Calculated properties

trigonal ordered Cd0.5Hg0.5Se in P3m1 | optB88-vdW | mean atomic volume: 30.6 Å^3/atom
orthorhombic KLaHf2O6 in Pmm2 | DFT (PBEsol) | calculated electronic band gap: 3.59 eV
tetrataenite (NiFe), biaxial ε∥ = +3%, (100) plane | SevenNet-l3i5 (machine-learned potential) | mean atomic volume: 11.6 Å^3/atom; vs experiment: unstrained NiFe (P4/mmm): volume 11.49 Å³/atom (diffraction)
KNbO3 in Pm-3m | hybrid DFT (HSE06) | calculated minimum direct energy gap: 3.333 eV
hexagonal Rh5B4 in P63/mmc, biaxial ε∥ = +2.4%, (10-10) plane | DFT (r2SCAN) (remark: doubtful) | electronic density of states near the Fermi level (within about 0.4 eV): 0.327 states/eV per atom
Ba2TiSnO6 in Fm-3m, -0.8% biaxial strain in the (001) plane | DFT (PBE) | mean atomic volume: 13.8 Å^3/atom
Al2S3 in P-3m1 | PBE+D3(BJ) | mean atomic volume: 18.1 Å^3/atom
trigonal Hf2Si4CGe5 in P3m1 | PET-OMat-S (machine-learned potential) (remark: without LO-TO splitting) | maximum zone-center phonon frequency (no LO-TO splitting): 679 1/cm